1. ruthenium manganese oxide Ru3MnO8 in C2/m, +3% biaxial strain in the (001) plane: PBEsol total magnetic moment per atom 0.2 μB per atom
2. manganese niobium phosphide MnNbP2 in P-3m1: WC total magnetic moment per atom 0.4 μB per atom
3. intermetallic V2MnFe in P4/mmm: LAK (remark: doubtful) total magnetic moment per atom 0.2 μB per atom
4. cadmium iron nickel oxide Cd2FeNiO5 in Ima2: r2SCAN total magnetic moment per atom 0.4 μB per atom
5. hafnium zirconium molybdenum oxide HfZr2MoO8 in P-4m2: r2SCAN total magnetic moment per atom 0.2 μB per atom
6. chromium telluride Cr5Te8 in C2/m, +2% biaxial strain in the (001) plane, other dimensions held: LDA total magnetic moment per atom 0.6 μB per atom [experimental value: unstrained CrTe1.6 (alloy, C2/m): saturation moment per atom = 0.9231 μB (saturation magnetization)]
7. YCo2NiO6 in Cmcm: PBE+U total magnetic moment per atom 0.5 μB per atom
8. ilmenite-type manganese metagermanate, at 20 GPa: LAK total magnetic moment per atom 0.0 μB per atom